DFT results

crystal; symmetry; system; theory; remark; result; measured
SnSeTe; #156; biaxial ε∥ = -1%, (0001) plane; PBE+D3(BJ); doubtful; "lattice constant c 5.592 Å; longest distance from Te to its first shell of neighbours 3.234 Å; strain normal to the (0001) plane 1.785 %"; -
hP12-WB2; P63/mmc; -0.8% biaxial strain in the (10-10) plane; DFT-r2SCAN; -; "lattice constant c 13.87 Å; density 12.57 g/cm³; mean distance to the nearest neighbour 1.929 Å; shortest distance from W to its first shell of neighbours 2.205 Å; longest distance from W to its first shell of neighbours 2.361 Å; strain normal to the (10-10) plane 0.425 %"; "unstrained WB2 (P63/mmc): c = 13.867 Å (powder, 300 K, X-ray diffraction); unstrained WB2 (hexagonal): density 12.75 g/cm³"
Ag2CoGeO4; #164; biaxial ε∥ = +2%, (10-10) plane; PBE+D3(BJ); -; "lattice constant c 14.84 Å; density 6.438 g/cm³; mean distance to the nearest neighbour 2.009 Å; shortest distance from Co to its first shell of neighbours 1.896 Å; longest distance from Co to its first shell of neighbours 1.915 Å; strain normal to the (10-10) plane -0.754 %"; -
wurtzite AlAs; #186; biaxial ε∥ = +1.2%, (10-10) plane; DFT-PBEsol; -; "lattice constant c 6.668 Å; density 3.635 g/cm³; mean distance to the nearest neighbour 2.461 Å; shortest distance from Al to its first shell of neighbours 2.461 Å; longest distance from Al to its first shell of neighbours 2.488 Å; strain normal to the (10-10) plane -0.810 %"; unstrained AlAs (zincblende, F-43m): density 3.76 g/cm³ (calculated from lattice parameter)
Ba2FeNbO6; #123; under uniaxial strain of +2% in the [100] direction; DFT-PBEsol; not the ground state; "lattice constant c 8.134 Å; density 6.568 g/cm³; mean distance to the nearest neighbour 2.133 Å; shortest distance from Nb to its first shell of neighbours 1.955 Å; longest distance from Nb to its first shell of neighbours 2.033 Å; mean transverse strain -0.601 %"; -
MoFeGa2Ge2; #115; under uniaxial strain of -0.8% in the [100] direction; DFT (LDA); -; "lattice constant c 5.775 Å; density 7.976 g/cm³; mean distance to the nearest neighbour 2.489 Å; shortest distance from Fe to its first shell of neighbours 2.538 Å; longest distance from Fe to its first shell of neighbours 2.805 Å; mean transverse strain 0.308 %"; -
GaN; #187; -; rev-vdW-DF2; doubtful; lattice constant c 6.083 Å; -
Pb2ZrHfO6; #107; -; DFT-PBE; doubtful; lattice constant c 8.527 Å; -
SrCu2B2O6; #140; biaxial ε∥ = +2%, (100) plane; DFT-PBE; not the ground state; "lattice constant c 7.015 Å; density 3.758 g/cm³; mean distance to the nearest neighbour 1.602 Å; shortest distance from Cu to its first shell of neighbours 1.933 Å; longest distance from Cu to its first shell of neighbours 1.996 Å"; "unstrained SrCu2B2O6 (tetragonal, I-42m): density 4.1 g/cm³; unstrained SrCu2B2O6 (I4/mcm): a = 9.001, c = 6.655 Å (diffraction)"
SnSi4C5; #160; biaxial ε∥ = -1.2%, (10-10) plane; DFT (LDA); -; "lattice constant c 38.52 Å; density 4.383 g/cm³; mean distance to the nearest neighbour 1.877 Å; shortest distance from C to its first shell of neighbours 1.820 Å; longest distance from C to its first shell of neighbours 2.030 Å; strain normal to the (10-10) plane 0.503 %"; -
LaLuO2S; #156; biaxial ε∥ = +1.5%, (0001) plane; DFT-PBE; doubtful; "lattice constant c 7.904 Å; shortest distance from O to its first shell of neighbours 1.962 Å"; -
LuYAl2O6; #155; biaxial ε∥ = +1%, (10-10) plane; DFT-PBEsol; -; lattice constant c 12.68 Å; -
Zn2SSe; P-4m2; -1.5% uniaxial strain along [100]; DFT-PBEsol; -; "lattice constant c 5.548 Å; density 4.863 g/cm³; mean distance to the nearest neighbour 2.353 Å; shortest distance from Zn to its first shell of neighbours 2.329 Å; longest distance from Zn to its first shell of neighbours 2.423 Å"; -
Ba4CaO5; I4/mmm; -0.8% biaxial strain in the (100) plane; DFT-PBE; -; "lattice constant c 27.29 Å; density 5.392 g/cm³; mean distance to the nearest neighbour 2.563 Å; shortest distance from Ba to its first shell of neighbours 2.548 Å; longest distance from Ba to its first shell of neighbours 3.042 Å; strain normal to the (100) plane 0.556 %"; -
rhombohedral BiFeO3; #161; under uniaxial strain of -3% in the [1-100] direction; DFT-PBEsol; -; "lattice constant c 13.73 Å; density 8.629 g/cm³; mean distance to the nearest neighbour 1.999 Å; shortest distance from Bi to its first shell of neighbours 2.282 Å; longest distance from Bi to its first shell of neighbours 2.487 Å; mean transverse strain 1.287 %"; unstrained BiFeO3 (R3c): c = 13.869 Å (298 K, hexagonal axes), density 8.31 g/cm³ (polycrystal, pycnometer)
Li2Cu; #160; -; DFT-PBE; doubtful; lattice constant c 20.63 Å; -
AgBiO2; #99; at a pressure of 4.5 GPa; DFT-PBEsol; doubtful; lattice constant c 3.465 Å; -
InGaNAs; #160; under uniaxial strain of -1.5% in the [11-20] direction; DFT-PBEsol; -; "lattice constant c 19.89 Å; density 6.116 g/cm³; mean distance to the nearest neighbour 2.229 Å; shortest distance from In to its first shell of neighbours 2.172 Å; longest distance from In to its first shell of neighbours 2.172 Å; mean transverse strain 0.424 %"; -
hexagonal LiO; -; under uniaxial strain of -0.8% in the [11-20] direction; DFT-PBE; -; "lattice constant c 7.682 Å; density 2.307 g/cm³; mean distance to the nearest neighbour 1.804 Å; shortest distance from O to its first shell of neighbours 1.549 Å; longest distance from O to its first shell of neighbours 1.549 Å; mean transverse strain 0.164 %"; "unstrained LiO (P63/mmc): density 2.31 g/cm³; unstrained LiO (hexagonal, P63/mmc): c = 7.71 Å"
TaNbCo4; R-3m; -1% uniaxial strain along [1-100]; DFT-PBEsol; -; "lattice constant c 23.05 Å; density 11.63 g/cm³; mean distance to the nearest neighbour 2.463 Å; shortest distance from Ta to its first shell of neighbours 2.720 Å; longest distance from Ta to its first shell of neighbours 2.886 Å; mean transverse strain 0.280 %"; -
MgZn5O6; #157; biaxial ε∥ = +1%, (10-10) plane; DFT-PBE; -; "lattice constant c 5.329 Å; density 4.978 g/cm³; mean distance to the nearest neighbour 2.001 Å; shortest distance from O to its first shell of neighbours 1.992 Å; longest distance from O to its first shell of neighbours 2.022 Å; strain normal to the (10-10) plane -1.018 %"; -
SnSiC2; #115; under uniaxial strain of +1.6% in the [100] direction; DFT-PBE; -; "lattice constant c 4.728 Å; density 5.328 g/cm³; mean distance to the nearest neighbour 2.002 Å; shortest distance from Si to its first shell of neighbours 1.943 Å; longest distance from Si to its first shell of neighbours 1.959 Å; mean transverse strain -0.303 %"; -
NbMo3Te8; P-6m2; -; rev-vdW-DF2; doubtful; lattice constant c 27.92 Å; -
Pb2TiSnO6; #107; under uniaxial strain of +2% in the [100] direction; DFT-PBEsol; -; "lattice constant c 8.023 Å; density 8.619 g/cm³; mean distance to the nearest neighbour 2.082 Å; shortest distance from Ti to its first shell of neighbours 1.874 Å; longest distance from Ti to its first shell of neighbours 2.019 Å; mean transverse strain -0.572 %"; -
Re2Cr; #164; biaxial ε∥ = +2.4%, (10-10) plane; DFT-PBE; -; "lattice constant c 6.719 Å; density 16.25 g/cm³; mean distance to the nearest neighbour 2.684 Å; shortest distance from Cr to its first shell of neighbours 2.684 Å; longest distance from Cr to its first shell of neighbours 2.793 Å; strain normal to the (10-10) plane -2.168 %"; -
SiGe; P63/mmc; +2.4% uniaxial strain along [11-20]; DFT-PBEsol; -; "lattice constant c 12.79 Å; density 3.853 g/cm³; mean distance to the nearest neighbour 2.374 Å; shortest distance from Ge to its first shell of neighbours 2.405 Å; longest distance from Ge to its first shell of neighbours 2.479 Å; mean transverse strain -0.488 %"; -
rutile FeF2; -; under uniaxial strain of +2% in the [100] direction; DFT-PBE; -; "lattice constant c 3.333 Å; density 4.154 g/cm³; mean distance to the nearest neighbour 2.001 Å; shortest distance from F to its first shell of neighbours 2.001 Å; longest distance from F to its first shell of neighbours 2.147 Å; mean transverse strain -0.817 %"; unstrained FeF2 (rutile, P42/mnm): a = 4.69, c = 3.31 Å, density 4.28 g/cm³
TiTaCAl; #160; under uniaxial strain of -1.5% in the [11-20] direction; DFT-PBE; -; "lattice constant c 21.18 Å; density 7.825 g/cm³; mean distance to the nearest neighbour 2.317 Å; shortest distance from C to its first shell of neighbours 2.096 Å; longest distance from C to its first shell of neighbours 2.186 Å; mean transverse strain 0.345 %"; -
InGa4Al3Sb8; R3m; -1.2% biaxial strain in the (10-10) plane; DFT-PBEsol; -; "lattice constant c 84.61 Å; density 5.161 g/cm³; mean distance to the nearest neighbour 2.645 Å; shortest distance from Sb to its first shell of neighbours 2.621 Å; longest distance from Sb to its first shell of neighbours 2.789 Å; strain normal to the (10-10) plane 0.862 %"; -
TaSi5C5Sn; #143; under uniaxial strain of +1.5% in the [11-20] direction; DFT-PBE; -; "lattice constant c 5.081 Å; density 5.535 g/cm³; mean distance to the nearest neighbour 1.998 Å; shortest distance from Ta to its first shell of neighbours 2.498 Å; longest distance from Ta to its first shell of neighbours 2.600 Å; mean transverse strain -0.451 %"; -
HfZrGe2O8; I-4; +0.5% uniaxial strain along [110]; DFT-PBE; -; "lattice constant c 10.63 Å; density 7.043 g/cm³; mean distance to the nearest neighbour 1.854 Å; shortest distance from Zr to its first shell of neighbours 2.148 Å; longest distance from Zr to its first shell of neighbours 2.292 Å; mean transverse strain -0.165 %"; -
Cd2Sn2SSe3; #160; biaxial ε∥ = -1%, (10-10) plane; DFT (LDA); -; "lattice constant c 38.55 Å; density 6.630 g/cm³; mean distance to the nearest neighbour 2.791 Å; shortest distance from Cd to its first shell of neighbours 2.708 Å; longest distance from Cd to its first shell of neighbours 2.826 Å; strain normal to the (10-10) plane 1.016 %"; -